AlMn2Nb (#225), neutral vacancy on the Nb sublattice, 32-atom supercell | DFT-PBEsol | mean density of states in a window of roughly ±0.4 eV centred on E_F: 0.760 states/eV per atom | DOS spin polarization near E_F: -58.69 % | total magnetization of the cell: 21.04 μB | largest single-site spin moment (m_max): 2.087 μB
ReSSe (#164) | PBE+D3(BJ) | mean atomic volume: 17.9 Å^3/atom
PbSi2Ge3 (#44), (010) surface plane, film thickness 18.4 Å | DFT-PBEsol | computed bandgap: 0.00 eV
HfCa2GeO6 (#225) | DFT-PBE | CBM effective mass: 0.36 m₀
Sn2NbS4Se2 (#8) | PBE+D3(BJ) | mean atomic volume: 22.8 Å^3/atom
rocksalt PbSe | DFT-PBE | mean atomic volume: 30.1 Å^3/atom; vs experimental value: volume = 28.71 Å³/atom (diffraction)
SnTiS2Se2 (#12), 2D sheet, 2 layers thick | PBE+D3(BJ) | workfunction: 5.87 eV
CrB (#63), (001) surface plane, film thickness 5.8 Å | PET-OMat-S (machine-learned potential) | surface formation energy: 3.88 J/m^2
L21 InCo2Fe, (110) surface plane, film thickness 8.3 Å | RPBE | mean density of states in a window of roughly ±0.2 eV centred on E_F: 0.850 states/eV per atom | DOS spin polarization near E_F: -41.28 % | largest single-site spin moment (m_max): 2.810 μB
TiHfC (#160) | SevenNet-0 (machine-learned potential) | formation energy per atom: -0.67 eV/atom
ordered Zn0.5Cd0.5O (#123), (110) surface plane, film thickness 6.8 Å | LDA+U (remark: doubtful: it includes the strain energy of another functional's geometry) | surface formation energy: 0.67 J/m^2
InGaBiI (P63mc), (10-10) surface, 4.4 Å film | DFT-PBE | surface formation energy: 0.12 J/m^2
Al8C4S3O (R3m) | PBE+D2 (remark: doubtful) | directionally averaged hole effective mass (harmonic mean): 0.494 m₀
ordered Ta0.25Nb0.75 (#225), (110) surface plane, film thickness 4.6 Å | DFT-PBE | workfunction: 4.45 eV
In3Al3Se4Te2, sheet | r2SCAN+rVV10 (remark: doubtful) | ionisation energy: 5.54 eV
W6C5 (#12), (110) surface plane, film thickness 13.1 Å | MACE-MPA-0 (machine-learned potential) | surface formation energy: 2.53 J/m^2